First-principles data

HSE predicts that Cd5OS4 (I-4m2) has a computed band gap Eg of 1.77 eV.
rev-vdW-DF2 predicts that BiTe2 (C2/m) has a computed band gap Eg of 0.21 eV.
HSE predicts that Pb7GeO16 (Immm) has a computed band gap Eg of 0.18 eV.
HSE predicts that TlGaSe2 (thallium gallium selenide) (No. 140) has a computed band gap Eg of 1.03 eV. In the lab, TlGaSe2 (monoclinic, C2/c) shows a band gap of 1.95 eV (indirect).
HSEsol gives HfV2O6 (No. 60) a computed band gap Eg of 1.93 eV.
HSE predicts that La3RhO6 (No. 148) has a computed band gap Eg of 3.28 eV.
r²SCAN+rVV10 gives YAg3P2S8 (No. 15) a computed band gap Eg of 2.24 eV.
r²SCANh gives NaAsS2 (No. 14) a computed band gap Eg of 2.05 eV. As measured, it has a band gap of 2.23 eV.
GW (G₀W₀@r²SCAN) predicts that RbLi2PTe4 (No. 121) (start: r²SCAN) has a computed band gap Eg of 1.50 eV.
G0W0 with spin-orbit coupling predicts that Mg2GaPN4 (No. 31) has a computed band gap Eg of 4.62 eV.
HSE predicts that ordered CdTe0.5S0.5 (No. 8) has a computed band gap Eg of 1.42 eV.
G0W0 with spin-orbit coupling gives La4Se7S (P1) a computed band gap Eg of 0.76 eV.
HSE06 with spin-orbit coupling predicts that AgCuHgSiSe4 (I-4) has a computed band gap Eg of 0.79 eV.
HSE predicts that Ti2CuN (Cmcm) has a computed band gap Eg of 0.00 eV.
HSE gives Ca3V2O7 (No. 36) a computed band gap Eg of 2.19 eV.
HSE predicts that Hg2CdTe2S (Cc) has a computed band gap Eg of 0.53 eV.
r²SCAN gives InTe3 (No. 11) a computed band gap Eg of 0.00 eV.
HSE predicts that SrY2O4 (Pnma) has a computed band gap Eg of 5.33 eV. Experimentally, it has a band gap of 6.1 eV (vacuum-ultraviolet reflectance).
HSE gives BaTb2PdO5 (No. 127) (remark: 4f levels left out) a computed band gap Eg of 3.93 eV.
r²SCAN predicts that Li5ScO4 (No. 61) has a computed band gap Eg of 5.30 eV.
GW (G₀W₀@r²SCAN) gives Ba2SeO5 (No. 107) (start: r²SCAN) a computed band gap Eg of 4.84 eV.
HSE gives K3GeTe3 (No. 15) a computed band gap Eg of 1.95 eV.
DD-RSH-CAM with spin-orbit coupling predicts that Na2HgO2 (No. 139) has a computed band gap Eg of 4.55 eV.
r²SCAN+rVV10 predicts that Tl2Cu2SnTe4 (No. 42) has a computed band gap Eg of 0.23 eV.